First-principles data

Q: What does r²SCAN, Reuss's bound, as under hydrostatic pressure give for α-gallium orthoarsenate?
A: The bulk modulus is 35 GPa.

Task: estimate the LAK result for CABB double perovskite.
Answer: lattice constant a 11.472 Å
Experiment gives it a = 11.27 Å (cubic double perovskite, single crystal, single-crystal X-ray diffraction).

Task: estimate the DFT (PBEsol) result for PbBrF (space group P4/nmm).
Answer: lattice constant a 4.146 Å and lattice constant c 7.557 Å
As measured, it has a = 4.18, c = 7.59 Å.

Q: What does AM05 give for BaB6 (barium hexaboride) (space group Pm-3m)?
A: The elastic constant C33 is 400 GPa, the elastic constant C44 is 107 GPa and the elastic constant C66 is 107 GPa.

Q: What does revPBE give for A15 Nb3Ir?
A: The longitudinal speed of sound is 5.59 km/s, the transverse speed of sound is 3.01 km/s and the Debye temperature is 382 K.
Experimentally, it has a Debye temperature of 377 K (A15).

Task: estimate the PBE0 result for NaCl-type ytterbium monoselenide.
Answer: lattice constant a 5.962 Å
Experiment gives it a = 5.93 Å.

Q: What does hybrid DFT (HSE06) give for rock-salt SrO (space group Fm-3m)?
A: The static dielectric constant is 17.7.
Experiment gives it a static permittivity of 13.3 (273 K, dielectric measurement at 2 MHz).

Q: What does G0W0 from r²SCAN give for cubic boron arsenide (space group F-43m) (geometry: r2SCAN)?
A: The calculated band gap is 2.04 eV.
In the lab, it shows a band gap of 1.82 eV (cubic (zinc blende), single crystal, 300 K, UV-visible absorption).

Q: What does optB88-vdW give for CsCl-type cesium bromide?
A: The elastic constant C33 is 32.6 GPa, the elastic constant C44 is 9.8 GPa and the elastic constant C66 is 9.8 GPa.
When CsBr (Pm-3m) is measured, the C44 is 7.521 GPa (300 K).

Task: estimate the optB88-vdW result for Ru2MnGe (space group Fm-3m).
Answer: spin moment of Mn 3.02 μB
Measurements on it find an ordered moment of 3.8 μB (for Mn, neutron diffraction).

Q: What does r²SCAN+rVV10 give for YCo3B2 (space group P6/mmm)?
A: The spin moment of Co is 0.61 μB.

Q: What does hybrid DFT (HSE06) give for ferrosilite (ferrous metasilicate) (space group Pbca)?
A: The elastic constant C33 is 121 GPa, the elastic constant C44 is 46.5 GPa and the elastic constant C66 is 56.2 GPa.